When Sr<sub>2</sub>CaPd<sub>3</sub>Si<sub>6</sub> (space group C2/m) is calculated with HISS, the volume is 20.2 Å³ per atom.
We ran MACE-MPA-0 (machine-learned potential) on Cs2Y2S3Te (space group P3m1) (-3% biaxial strain in the (0001) plane) and found that its volume is 30.4 Å³ per atom.
We ran r²SCAN on BaSi2 (space group P6/mmm) (-1% uniaxial strain along [11-20]) and found that its volume is 25.0 Å³ per atom. Experimentally, unstrained BaSi2 (P6/mmm) has a volume of 26.87 Å³/atom (diffraction).
When Nb<sub>5</sub>Ge (space group Cmmm) is calculated with PET-OMat-S (machine-learned potential), the volume is 17.8 Å³ per atom.
When TiSi<sub>3</sub>O<sub>8</sub> (space group C2/m) is calculated with PBEsol, the volume is 8.5 Å³ per atom.
When SrCaNCl (space group R-3m) is calculated with PET-MAD-S 1.6 (machine-learned potential), the volume is 21.1 Å³ per atom.
We ran HSE06 on Hf5ZrGa2N2 (space group Amm2) and found that its volume is 16.5 Å³ per atom.
When CuAg3Ge2Se2Te4 (space group P1) is calculated with PBEsol, the volume is 27.4 Å³ per atom.
When La4Al3PtGe4 (space group C2) is calculated with HSE06, the volume is 23.5 Å³ per atom.
We ran HSE06 on Mg<sub>2</sub>Sc<sub>6</sub>CO (space group Fm-3m) and found that its volume is 18.8 Å³ per atom.
When Cd<sub>2</sub>Zn<sub>4</sub>SeS<sub>5</sub> (space group P1) (uniaxial [001] strain of +1%) is calculated with r²SCAN, the volume is 21.9 Å³ per atom.
When MoP (space group Fm-3m) is calculated with PBEsol, the volume is 14.7 Å³ per atom. When MoP (P-6m2) is measured, the volume is 14.35 Å³/atom (diffraction).
When ScRh2Ag (space group P4/mmm) is calculated with PET-OMat-S (machine-learned potential), the volume is 16.1 Å³ per atom.
When Nb<sub>4</sub>CSb<sub>2</sub>P (space group P-3m1) is calculated with PET-OMat-S (machine-learned potential), the volume is 17.6 Å³ per atom.
We ran PBEsol on ordered SnS<sub>0.125</sub>Se<sub>0.375</sub>Te<sub>0.5</sub> (space group R-3m) and found that its volume is 28.0 Å³ per atom.
When ordered Pb<sub>2</sub>ZnSe<sub>2.5</sub>Te<sub>0.5</sub> (space group P-3m1) is calculated with PBEsol, the volume is 25.5 Å³ per atom.
We ran HSE06 on In<sub>3</sub>BSbAs<sub>3</sub> (space group R3m) and found that its volume is 25.8 Å³ per atom.
When Cd2SnSiBi4 (space group I-4) is calculated with PBEsol, the volume is 35.2 Å³ per atom.
When Sc2PbZrO6 (space group R3) is calculated with PBEsol, the volume is 12.9 Å³ per atom.
We ran SevenNet-l3i5 (machine-learned potential) on K6O2Te (space group P-31m) and found that its volume is 33.1 Å³ per atom.
We ran r2SCAN+D3(BJ) on ordered Hf<sub>0.5</sub>Zr<sub>0.5</sub>SeTe (space group Cm) and found that its volume is 28.1 Å³ per atom.
We ran LDA on Co2HfSi2 (space group I4/mmm) (at 4 GPa) and found that its volume is 12.4 Å³ per atom.
When KIrS<sub>2</sub> (space group R3m) (uniaxial [0001] strain of +3%) is calculated with PET-OMAD-S+D3(BJ) (machine-learned potential), the volume is 19.3 Å³ per atom.
We ran r2SCAN-L on Cr<sub>3</sub>Si (space group Fm-3m) (uniaxial [001] strain of +0.8%) (remark: doubtful) and found that its volume is 11.7 Å³ per atom. As measured, unstrained Cr3Si (Pm-3n) has a volume of 11.81 Å³/atom (diffraction).
We ran LDA on zinc-blende ZnSe (space group F-43m) (-2% biaxial strain in the (110) plane) and found that its volume is 20.9 Å³ per atom. In experiments on unstrained ZnSe (F-43m), the volume is 22.76 Å³/atom (diffraction).
When ZrNi<sub>6</sub>Al (space group P4/mmm) (pressure: 16 GPa) is calculated with HISS, the volume is 10.9 Å³ per atom.
We ran LDA on MgScNO (space group P4/mmm) (+1.2% uniaxial strain along [001]) and found that its volume is 10.2 Å³ per atom.
We ran vdW-DF2 on SiO<sub>2</sub> (space group I-4) and found that its volume is 16.3 Å³ per atom. In the lab, SiO2 (P3121) shows a volume of 12.58 Å³/atom (diffraction).
When CdAs<sub>2</sub>PbO<sub>6</sub> (space group R3) is calculated with r²SCAN, the volume is 16.9 Å³ per atom.
When CdZnTe2 (space group R3m) is calculated with vdW-DF2, the volume is 36.8 Å³ per atom.
We ran r2SCAN+SOC on chalcopyrite CuGaTe2 (space group I-42d) (+3% uniaxial strain along [110]) and found that its volume is 27.7 Å³ per atom.
We ran r2SCAN+D3(BJ)-ATM on LuScV2O8 (space group I-4m2) and found that its volume is 12.2 Å³ per atom.